First-principles data

1. WO3 in P-421m, +1.5% biaxial strain in the (001) plane: SCAN+rVV10 atomic volume 14.0 Å³/atom [experiment: unstrained WO3 (P21/c): volume = 13.24 Å³/atom (diffraction)]
2. ScSbSe3 in P2_1/m, ε_[100] = +1%, uniaxial: r²SCAN+D3(BJ) (remark: without LO-TO splitting) highest optical phonon frequency at Γ 269 cm^-1
3. Sr4ZnIn in P4/mmm: MACE-MPA-0 (machine-learned potential) atomic volume 39.2 Å³/atom
4. brownmillerite barium indate, +2% (001) biaxial strain: PBEsol calculated band-gap energy 0.82 eV [experiment: Ba2In2O5 (Ima2): optical gap = 2.94 eV (at an unstated temperature, by diffuse reflectance spectroscopy, on a polycrystal)]
5. BaSr3Cd4In4 in Pm: PET-OMat-S (machine-learned potential) min. optical phonon freq. at Γ (imag. as negative) 41.04 cm^-1
6. InAu2Sb in R-3m, ε_[1-100] = +1.6%, uniaxial: LDA (remark: doubtful: it relaxed to a cell whose proportions differ from the given one's by over 8%) atomic volume 21.5 Å³/atom
7. Ir7Rh2 in P-31m: MACE-MPA-0 (machine-learned potential) (remark: without LO-TO splitting) highest optical phonon frequency at Γ 202 cm^-1
8. lithium hexafluorostannate in P-31m: HSE06+BSE ground-state direct-exciton binding energy 2.418 eV, E_opt (first bright exciton) 5.771 eV, index of refraction n at a wavelength of 589 nm accounting for electron-hole attraction 1.533